When Al3N2Sb (P3m1) is calculated with DFT (PBEsol), the density is 4.305 g/cm³, the mean distance to the nearest neighbour is 2.038 Å, the lattice constant a is 3.096 Å, the lattice constant c is 10.72 Å and the mean distance from the Sb site to its 4 nearest neighbours is 3.011 Å.
In the lab, CaCrO4 (I41/amd) shows a volume of 13.89 Å³/atom (diffraction). When zircon-type calcium chromate is calculated with PET-OMAD-S (machine-learned potential), the volume is 13.5 Å³ per atom.
When Zr3YB8 (P6/mmm) is calculated with DFT (PBEsol), the formation energy is -0.96 eV per atom.
When germanium carbide (R-3m) (under biaxial strain of -2.4% in the (0001) plane) is calculated with PBE+D3(BJ), the energy relative to the unstrained cell is 20.94 meV/atom and the mean in-plane stress, positive in tension is -11.64 GPa.
In the lab, LaAlGe (I41md) at ambient pressure shows a band gap of 0 eV (a metal, no gap). When LaAlGe (I41md) (at 1 GPa) is calculated with DFT (PBE), the theoretical band gap is 0.00 eV.
Experiment gives unstrained PtAl2 (Fm-3m) a density of 7.963 g/cm³ (X-ray). We ran DFT (PBEsol) on fluorite-type platinum dialuminide (under biaxial strain of +4.5% in the (110) plane) and found that its density is 7.902 g/cm³, its mean distance to the nearest neighbour is 2.554 Å, its shortest distance from Pt to its first shell of neighbours is 2.554 Å, its longest distance from Pt to its first shell of neighbours is 2.607 Å and its strain normal to the (110) plane is -6.510 %.
We ran PET-OMAD-S (machine-learned potential) on Zn5Y (P6/mmm) (remark: without LO-TO splitting) and found that its highest zone-center phonon is 249 cm⁻¹.
We ran DFT (PBEsol) on B2AsSb (P-4m2) (under biaxial strain of +3.6% in the (001) plane) and found that its lattice constant a is 3.658 Å, its lattice constant c is 4.911 Å, its density is 5.515 g/cm³, its mean distance to the nearest neighbour is 2.178 Å, its shortest distance from B to its first shell of neighbours is 2.152 Å and its longest distance from B to its first shell of neighbours is 2.257 Å.
When HgNaF2 (R-3m) is calculated with r2SCAN meta-GGA, the density of states within about 0.2 eV of the Fermi level is 0.208 states/eV per atom and the mean Fermi velocity is 4.421 10⁵ m/s.
When AlBaSiH (Cm) is calculated with DFT (PBEsol), the theoretical band gap is 0.62 eV.
Experimentally, Sn (I41/amd) has a volume of 27.06 Å³/atom (298 K, diffraction). When white tin (tin) is calculated with PBE+D3(BJ), the volume is 27.7 Å³ per atom.
When AlNbCP (P3m1) is calculated with AM05, the volume is 15.8 Å³ per atom.
Measurements on unstrained GaN (2H, P63mc) find a band gap of 3.44 eV (direct). We ran DFT (PBEsol) on wurtzite gallium nitride (P63mc) (uniaxial strain ε = -1% along [0001]) and found that its theoretical smallest direct gap is 1.956 eV.
When half-Heusler HfPtGe (F-43m) (+2.4% uniaxial strain along [001]) is calculated with AM05, the electron effective mass is 1.05 electron masses.
When InBr (Cmcm) is measured, the volume is 32.67 Å³/atom (diffraction). When indium(I) bromide (Cmcm) is calculated with DFT (PBE), the volume is 33.3 Å³ per atom.
Experiment gives SiO2 (P43212) at ambient pressure a C33 of 42.4 GPa (Brillouin scattering) and a C44 of 67.2 GPa (Brillouin scattering). Experiment gives SiO2 (alpha cristobalite, P41212) at ambient pressure a Poisson's ratio of -0.169. Experiment gives SiO2 (amorphous) at ambient pressure a transverse speed of sound of 3764 m/s (293 K, fused silica). Experiment gives SiO2 (amorphous, fused quartz) at ambient pressure a longitudinal speed of sound of 5.96 km/s. Experiment gives SiO2 (cristobalite, P41212) at ambient pressure a Debye temperature of 475 K (low-temperature limit). We ran DFT (PBEsol) on low cristobalite (silica) (at a pressure of 3 GPa) and found that its elastic constant C33 is 53.87 GPa, its elastic constant C44 is 67.72 GPa, its Poisson's ratio (Hill average) is -0.007, its longitudinal speed of sound in a polycrystal is 5.384 km/s, its transverse speed of sound in a polycrystal is 3.820 km/s and its elastic Debye temperature is 530.0 K.
As measured, Al0.5Ga0.5N (alloy, P63mc) has an electron mobility of 74 cm²/(V s) (film, 4.4e+18 carriers per cm³, n-type, Si-In co-doped). As measured, Al0.5Ga0.5N (alloy, wurtzite, P63mc) has a hole mobility of 2.7 cm²/(V s) (film, 2.2e+17 carriers per cm³, p-type, Mg-doped, on AlN/sapphire template). We ran PBEsol on HSE06 bands+SOC on AlGaN2 (R3m) (under biaxial strain of +0.8% in the (0001) plane) and found that its electron mobility at 300 K (mean over directions) is 1379 cm²/(V s), its electron mobility at 300 K (in the strained plane, on average) is 1405 cm²/(V s), its electron mobility at 300 K (normal to the strained plane) is 1325 cm²/(V s), its hole mobility at 300 K (mean over directions) is 53.97 cm²/(V s), its hole mobility at 300 K (in the strained plane, on average) is 71.51 cm²/(V s) and its hole mobility at 300 K (normal to the strained plane) is 18.90 cm²/(V s).
In experiments on Ga3Ta (I4/mmm), a = 3.79, c = 8.94 Å (diffraction). When TiAl3-type Ga3Ta is calculated with DFT (PBEsol), the density is 10.52 g/cm³, the mean distance to the nearest neighbour is 2.670 Å, the lattice constant a is 3.776 Å, the lattice constant c is 8.633 Å and the mean distance from the Ta site to its 12 nearest neighbours is 2.802 Å.
When unstrained Na2S (Fm-3m) is measured, the volume is 23.39 Å³/atom (diffraction). When antifluorite sodium sulfide (Fm-3m) (under biaxial strain of +1% in the (001) plane) is calculated with DFT (PBEsol), the volume is 23.2 Å³ per atom.
We ran DFT (PBEsol) on Ca2PCl (R-3m) and found that its elastic Debye temperature is 352.0 K.
When B6P (R-3m) is calculated with HSE06@PBE, the theoretical smallest direct gap is 3.472 eV.
Experimentally, TiN (Fm-3m) has a plasma energy of 7 eV. When rock-salt TiN (Fm-3m) is calculated with DFT (PBEsol), the density of states within about 0.2 eV of the Fermi level is 0.404 states/eV per atom, the mean Fermi velocity is 7.307 10⁵ m/s, the Drude plasma energy (mean over directions) is 7.913 eV and the resistivity times mean free path, ρλ (mean over directions) is 5.961 10⁻¹⁶ Ω m².
We ran DFT (PBEsol) on cubic boron nitride (under biaxial strain of +2% in the (110) plane) and found that its electron effective mass is 0.38 electron masses.
When Ru3Nb2Ti (P4/mmm) is calculated with r2SCAN meta-GGA, the volume is 15.3 Å³ per atom.